First-principles data

GFN1-xTB (tight binding) run on ZrPt7 [Fm-3m, cubic] finished: volume = 18 Å³/atom
DFT (r2SCAN) run on Cd3Ir2Ag [P4/mmm] finished: volume = 17 Å³/atom
DFT-PBEsol run on ordered Cs0.5KRb0.5AuP [Pm, monoclinic] finished: volume = 30 Å³/atom
DFT-PBEsol run on cadmium aluminate (CdAl2O4) [Pnma, orthorhombic] finished: volume = 9 Å³/atom
DFT (r2SCAN) run on vacancy-ordered double perovskite Cs2HfBr6 [Fm-3m], started as I4/m finished: volume = 37 Å³/atom
r²SCAN+rVV10 run on TaTiSi [I4/mmm, tetragonal] finished: volume = 15 Å³/atom
DFT-PBEsol run on AgSn2As3 [Cc, monoclinic] finished: volume = 27 Å³/atom
DFT (r2SCAN) run on MgCdGe2P3As [P1] finished: volume = 23 Å³/atom
DFT-PBEsol run on InGa2PBi2 [P3m1, trigonal] finished: volume = 29 Å³/atom
DFT-PBEsol run on cuprous chromite (CuCrO2) [Cmcm, orthorhombic] finished: volume = 10 Å³/atom; vs measured: CuCrO2 (R-3m): volume 10.91 Å³/atom (diffraction)
MACE-MPA-0 (machine-learned potential) run on MgYZn2Hg [I-4m2, tetragonal] finished: volume = 21 Å³/atom
PET-MAD-S 1.6+D3(BJ) (machine-learned potential) run on indium sulfide (In2S3) [R-3c, rhombohedral], +1% biaxial strain parallel to (10-10) finished: volume = 22 Å³/atom; vs measured: unstrained In2S3 (R-3c): volume 21.83 Å³/atom (diffraction)
PET-OMat-S (machine-learned potential) run on Ca2La2Ru [P4/mmm, tetragonal] finished: volume = 36 Å³/atom
r²SCAN+SOC run on MgZr3Au2NiAl2 [Amm2, orthorhombic] finished: volume = 18 Å³/atom
DFT (r2SCAN) run on Ti2Cr [Cmcm], at 4 GPa finished: volume = 15 Å³/atom
DFT-PBEsol run on ScRhZn4 [F-43m, cubic], under uniaxial strain of -1.2% in the [001] direction finished: volume = 14 Å³/atom